At the HSEsol level, L10 IrTa shows a density of states within about 0.2 eV of the Fermi level of 0.593 states/eV per atom, a mean Fermi velocity of 7.674 10⁵ m/s, a shear modulus (Hill average) of 126.6 GPa, a Young's modulus (Hill average) of 335.4 GPa, an elastic constant C11 of 504.1 GPa and an elastic constant C12 of 207.8 GPa.
At the r²SCAN level, Cu2AgSbTe4 (space group I-42m) (+1.5% biaxial strain in the (110) plane, other dimensions held) shows a density of states within about 0.2 eV of the Fermi level of 0.198 states/eV per atom, an energy relative to the unstrained cell of 4.557 meV/atom and a mean in-plane stress, positive in tension of 1.583 GPa.
At the r²SCAN level, Mo3NbW (space group R3m) shows a density of states within about 0.2 eV of the Fermi level of 0.424 states/eV per atom, a Drude plasma energy (mean over directions) of 7.226 eV, a Drude plasma energy (in the basal plane) of 7.078 eV, a Drude plasma energy (along c) of 7.514 eV, a resistivity times mean free path, ρλ (mean over directions) of 8.399 10⁻¹⁶ Ω m² and a resistivity times mean free path, ρλ (in the basal plane) of 8.812 10⁻¹⁶ Ω m².
According to r²SCAN, GaCo2Sr2Ge (space group P4mm) (on the lattice of Sr2Ir2GaGe) has a density of states within about 0.2 eV of the Fermi level of 0.665 states/eV per atom, a spin polarisation near the Fermi level of 7.54 % and a largest spin moment on one atom of 0.805 μB.
According to GGA-PBEsol, PbGe4C (space group P3m1) has a density of states within about 0.2 eV of the Fermi level of 0.324 states/eV per atom.
At the LDA level, CoIn4 (space group Pm-3m) shows a density of states within about 0.2 eV of the Fermi level of 0.465 states/eV per atom.
At the GGA-PBEsol level, La2SnTe (space group R-3m) shows a density of states within about 0.2 eV of the Fermi level of 0.348 states/eV per atom, a mean Fermi velocity of 3.498 10⁵ m/s, a shear modulus (Hill average) of 25.02 GPa, a Young's modulus (Hill average) of 64.82 GPa, an elastic constant C11 of 83.87 GPa and an elastic constant C12 of 31.78 GPa.
According to AM05, CrB-type ScSi has a density of states within about 0.2 eV of the Fermi level of 0.531 states/eV per atom and a mean Fermi velocity of 4.246 10⁵ m/s.
At the GGA-PBEsol level, Zr3Zn (space group Cmcm) (on the lattice of MgZr3) shows a density of states within about 0.2 eV of the Fermi level of 1.324 states/eV per atom.
According to LDA, SnSeTe (space group P3m1) has a density of states within about 0.2 eV of the Fermi level of 0.604 states/eV per atom and a mean Fermi velocity of 7.003 10⁵ m/s.
In experiments on AuTi (Pmma), the ordered moment is 0.15 μB (for Ti, at 2 K, by neutron diffraction, on a polycrystal). According to HSE06, B19 AuTi martensite has a density of states within about 0.2 eV of the Fermi level of 0.508 states/eV per atom, a spin polarisation near the Fermi level of -14.24 % and a largest spin moment on one atom of 1.120 μB.
At the HSE06 level, hexagonal WC (space group P-6m2) (+6.75% shear strain between [0001] and [11-20]) shows a density of states within about 0.2 eV of the Fermi level of 0.100 states/eV per atom, an energy relative to the unstrained cell of 49.80 meV/atom and a shear stress of 22.79 GPa.